{"formula": "bismuth selenide (Bi2Se3)", "sg": "P-3m1, trigonal", "xc": "rev-vdW-DF2", "bulk elastic modulus [GPa]": 31, "expt.": "Bi2Se3 (rhombohedral tetradymite, R-3m): bulk modulus = 53 GPa (300 K, high-pressure powder XRD)"}
{"formula": "V2Cu3Pd3", "sg": "Fmmm", "xc": "DFT (r2SCAN)", "bulk elastic modulus [GPa]": 156}